Calculations on SrSi (strontium monosilicide) [Cmcm] with DFT-PBEsol yield an electron-phonon mass enhancement parameter λ of 0.220 and an electronic MFP λ_e (T = 300 K) of 9.205 nm.
With DFT-r2SCAN, we obtain for rock-salt zirconium monocarbide [Fm3̄m] an electron-phonon mass enhancement parameter λ of 0.192 and an electronic MFP λ_e (T = 300 K) of 21.09 nm.
Calculations on InTe [Fm-3m] (at 6 GPa) with DFT-r2SCAN yield an electron-phonon mass enhancement parameter λ of 0.513 and an electronic MFP λ_e (T = 300 K) of 9.279 nm. In experiments on InTe (Fm-3m) at ambient pressure, the electron–phonon coupling constant is 0.78 (polycrystal, by McMillan's formula, McMillan equation from Tc and calorimetric Debye temperature).
With DFT-PBEsol, we obtain for beta-LiAg [Pm3̄m] an electron-phonon mass enhancement parameter λ of 0.396 and an electronic MFP λ_e (T = 300 K) of 14.24 nm.
With DFT-PBEsol, we obtain for rutile osmium(IV) oxide ((110) in-plane biaxial strain of -1.5%) an electron-phonon mass enhancement parameter λ of 0.757 and an electronic MFP λ_e (T = 300 K) of 5.590 nm.
With DFT-r2SCAN, we obtain for rock-salt TiN [Fm-3m] an electron-phonon mass enhancement parameter λ of 0.761 and an electronic MFP λ_e (T = 300 K) of 3.707 nm.
Calculations on bcc tantalum metal (under 1.5 GPa pressure) with DFT-PBEsol yield an electron-phonon mass enhancement parameter λ of 0.934 and an electronic MFP λ_e (T = 300 K) of 3.785 nm. Experiment gives Ta (Im-3m) at ambient pressure an electron–phonon coupling constant of 0.69 (empirical, from tunnelling, Tc and specific heat).
Calculations on CsCl-type ZrRu (under 6 GPa pressure) with DFT-r2SCAN yield an electron-phonon mass enhancement parameter λ of 0.161 and an electronic MFP λ_e (T = 300 K) of 35.62 nm.
With DFT-r2SCAN, we obtain for ScSe (scandium monoselenide) [Fm3̄m] (in the unit cell of ScS) an electron-phonon mass enhancement parameter λ of 0.644 and an electronic MFP λ_e (T = 300 K) of 4.003 nm.
Calculations on hcp cadmium metal (ε_biax = +1.5% in the (101̄0) plane, all other strains zero) with DFT-PBEsol yield an electron-phonon mass enhancement parameter λ of 0.608 and an electronic MFP λ_e (T = 300 K) of 12.12 nm. As measured, unstrained Cd (P63/mmc) has an electron–phonon coupling constant of 0.4 (recommended thermodynamic lambda).
With DFT-r2SCAN, we obtain for fcc Ir [Fm-3m] (at 2.5 GPa) an electron-phonon mass enhancement parameter λ of 0.420 and an electronic MFP λ_e (T = 300 K) of 8.795 nm. As measured, Ir (Fm-3m) at ambient pressure has an electron–phonon coupling constant of 0.34 (by McMillan's formula).
Calculations on MgAu [Pm-3m] (on the lattice of MgPd) with DFT-r2SCAN yield an electron-phonon mass enhancement parameter λ of 0.277 and an electronic MFP λ_e (T = 300 K) of 24.42 nm.
With DFT-r2SCAN, we obtain for fluorite-type cobalt disilicide [Fm3̄m] (under 8 GPa pressure) an electron-phonon mass enhancement parameter λ of 0.363 and an electronic MFP λ_e (T = 300 K) of 12.28 nm.
Calculations on B2 MgSc [Pm3̄m] with DFT-PBEsol yield an electron-phonon mass enhancement parameter λ of 0.334 and an electronic MFP λ_e (T = 300 K) of 4.207 nm.
With DFT-PBEsol, we obtain for TaMo [Cmmm] an electron-phonon mass enhancement parameter λ of 0.341 and an electronic MFP λ_e (T = 300 K) of 12.89 nm.
Calculations on Li (metallic lithium) [Fm3̄m] with DFT-PBEsol yield an electron-phonon mass enhancement parameter λ of 0.383 and an electronic MFP λ_e (T = 300 K) of 10.48 nm. In the lab, Li (phase not stated) shows an electron–phonon coupling constant of 0.41 (empirical, from tunnelling, Tc and specific heat).
With DFT-PBEsol, we obtain for gamma-titanium monoaluminide (uniaxially strained by -1.6% along [110]) an electron-phonon mass enhancement parameter λ of 0.454 and an electronic MFP λ_e (T = 300 K) of 4.951 nm.
With DFT-PBEsol, we obtain for HfMo₂ [Fd3̄m] an electron-phonon mass enhancement parameter λ of 0.282 and an electronic MFP λ_e (T = 300 K) of 10.25 nm.
Calculations on Cu3Au-type PtCu₃ (under 9 GPa pressure) with DFT-PBEsol (remark: doubtful) yield an electron-phonon mass enhancement parameter λ of 0.115 and an electronic MFP λ_e (T = 300 K) of 30.55 nm.
Calculations on B2 YZn [Pm-3m] with DFT-r2SCAN yield an electron-phonon mass enhancement parameter λ of 0.568 and an electronic MFP λ_e (T = 300 K) of 3.078 nm.
Calculations on B2 RuGa [Pm3̄m] (under 4.5 GPa pressure) with DFT-PBEsol yield an electron-phonon mass enhancement parameter λ of 0.522 and an electronic MFP λ_e (T = 300 K) of 6.104 nm.
Calculations on epsilon-Ti2N [P42/mnm] (+2.4% uniaxial strain along [110]) with DFT-PBEsol yield an electron-phonon mass enhancement parameter λ of 0.352 and an electronic MFP λ_e (T = 300 K) of 5.791 nm.
With DFT-r2SCAN, we obtain for HfRhCoAl [P4mm] (in the unit cell of TiRhCoAl) (remark: doubtful) an electron-phonon mass enhancement parameter λ of 0.411.
With DFT-PBEsol, we obtain for Ba [Im-3m] (at 3 GPa) (remark: doubtful) an electron-phonon mass enhancement parameter λ of 0.546.
Calculations on AlB2-type zirconium boride (uniaxially strained by +1.6% along [112̄0]) with DFT-r2SCAN yield an electron-phonon mass enhancement parameter λ of 0.130 and an electronic MFP λ_e (T = 300 K) of 45.38 nm.
With DFT-PBEsol, we obtain for YCu [Pm3̄m] (remark: doubtful) an electron-phonon mass enhancement parameter λ of 0.378.
Calculations on Cu (copper) with DFT-r2SCAN yield an electron-phonon mass enhancement parameter λ of 0.125 and an electronic MFP λ_e (T = 300 K) of 39.82 nm. Experiment gives it an electron–phonon coupling constant of 0.08 (femtosecond pump-probe reflectivity).
Calculations on rock-salt HfN [Fm-3m] with DFT-PBEsol (remark: doubtful) yield an electron-phonon mass enhancement parameter λ of 0.727.
Calculations on body-centered tetragonal indium metal (uniaxially strained by -1.2% along [100]) with DFT-PBEsol yield an electron-phonon mass enhancement parameter λ of 0.929 and an electronic MFP λ_e (T = 300 K) of 9.440 nm. Experiment gives unstrained In (I4/mmm) an electron–phonon coupling constant of 0.85 (point-contact (transport-like) lambda, free-electron model, point-contact spectroscopy).
With DFT-PBEsol, we obtain for beta-lithium aluminide an electron-phonon mass enhancement parameter λ of 0.280 and an electronic MFP λ_e (T = 300 K) of 12.31 nm.
Calculations on gamma-VH2 [Fm-3m] with DFT-r2SCAN yield an electron-phonon mass enhancement parameter λ of 0.354 and an electronic MFP λ_e (T = 300 K) of 5.066 nm.
Calculations on L12 LuAl₃ [Pm3̄m] with DFT-PBEsol yield an electron-phonon mass enhancement parameter λ of 0.250 and an electronic MFP λ_e (T = 300 K) of 18.63 nm.